Calculated properties

When a (001)-oriented surface of MgV4S8 [F-43m] (9.7 Å film) is calculated with DFT-LDA, the maximum site-projected spin moment is 1.610 Bohr magnetons.
When Ca2MnBr6 [C2/m] is calculated with optPBE-vdW, the maximum site-projected spin moment is 4.419 Bohr magnetons.
When monoclinic La2MnNiO6 is calculated with HSEsol, the maximum site-projected spin moment is 2.817 Bohr magnetons. In experiments on La2MnNiO6 (double perovskite), the ordered moment is 3 μB (ceramic, for Mn, neutron diffraction).
We ran r2SCAN meta-GGA on V3SnO8 [P1] and found that its maximum site-projected spin moment is 1.113 Bohr magnetons.
We ran GGA-PBEsol on a neutral Sr interstitial in SrCrF4 [I4/mcm] (24-atom cell) (remark: doubtful: two programs disagree under PBEsol) and found that its maximum site-projected spin moment is 4.112 Bohr magnetons.
When the (100) surface of RbCrI3 [C2/m] (13.6 Å film) is calculated with r2SCAN meta-GGA, the maximum site-projected spin moment is 3.863 Bohr magnetons.
We ran HSEsol on a slab cut parallel to the (010) plane of CdNiF4 (about 10 Å thick ({110} on the underlying tetragonal axes)) and found that its maximum site-projected spin moment is 1.790 Bohr magnetons.
We ran MVS on MgVO3 [Cmcm] and found that its maximum site-projected spin moment is 1.017 Bohr magnetons.
When Na2SVO4F3 [P-1] is calculated with GGA-PBEsol, the maximum site-projected spin moment is 1.609 Bohr magnetons.
When SrCuCo2F8 [Cmmm] is calculated with MVS, the maximum site-projected spin moment is 2.892 Bohr magnetons.
We ran DFT-LDA on the Ga_Sn defect in Fe2MnSnN [P4/mmm] (25% Ga) and found that its maximum site-projected spin moment is 0.123 Bohr magnetons.
When MoBr4 [C2/m] is calculated with DFT-LDA (remark: doubtful: the moment doesn't fit the electron count, so bands are partly filled on this k-mesh), the maximum site-projected spin moment is 0.148 Bohr magnetons.
When a (100)-oriented surface of LaVNiP2 [I-4m2] (3.8 Å film) is calculated with HSE06 hybrid DFT, the maximum site-projected spin moment is 2.099 Bohr magnetons.
We ran HSE06 hybrid DFT on a (110) film of Cs2LiFeCl6 (about 14 Å thick) (remark: not the ground state) and found that its maximum site-projected spin moment is 4.165 Bohr magnetons.
We ran DFT-LDA on CrSeI [P21/m] and found that its maximum site-projected spin moment is 3.400 Bohr magnetons.
When Nb substituting for Si in beta-Si3N4 [P63/m] (16.7% Nb) is calculated with GGA-PBEsol (remark: doubtful: differences from other cells or methods may come from unequal k-meshes, smearings or other settings), the maximum site-projected spin moment is 0.099 Bohr magnetons.
When epsilon-Mn4N is calculated with HSE06 hybrid DFT, the maximum site-projected spin moment is 4.087 Bohr magnetons. As measured, it has an ordered moment of 3.9 μB (for Mn, corner Mn site).
We ran r2SCAN meta-GGA on MnBi2Te4 [P-1] (remark: not the ground state) and found that its maximum site-projected spin moment is 4.553 Bohr magnetons. Experimentally, MnBi2Te4 (R-3m) has an ordered moment of 4.04 μB (for Mn, 10 K, neutron powder diffraction).
We ran HSE06 hybrid DFT on RbFeO6I [P312] and found that its maximum site-projected spin moment is 1.876 Bohr magnetons.
When the (110) surface of Cs2Ni3S4 [Fmmm] (5.0 Å film) is calculated with HISS, the maximum site-projected spin moment is 0.843 Bohr magnetons.
We ran HLE16 on CsMnF4 [P4/n] and found that its maximum site-projected spin moment is 4.035 Bohr magnetons. Experimentally, CsMnF4 (P4/n) has an ordered moment of 4 μB (for Mn, 2.2 K, neutron powder diffraction).
When AgCoF4 [Cmmm] is calculated with r2SCAN meta-GGA (remark: not the ground state), the maximum site-projected spin moment is 3.082 Bohr magnetons.
We ran r2SCAN+rVV10 on a (11-20)-oriented surface of SrMnF6 [R-3m] (7.1 Å film) and found that its maximum site-projected spin moment is 2.539 Bohr magnetons.
When the Te_I defect (site 3 of 3) in Ba4PI5 [P-1] (1 in 15) is calculated with r2SCAN meta-GGA (remark: doubtful), the maximum site-projected spin moment is 0.714 Bohr magnetons.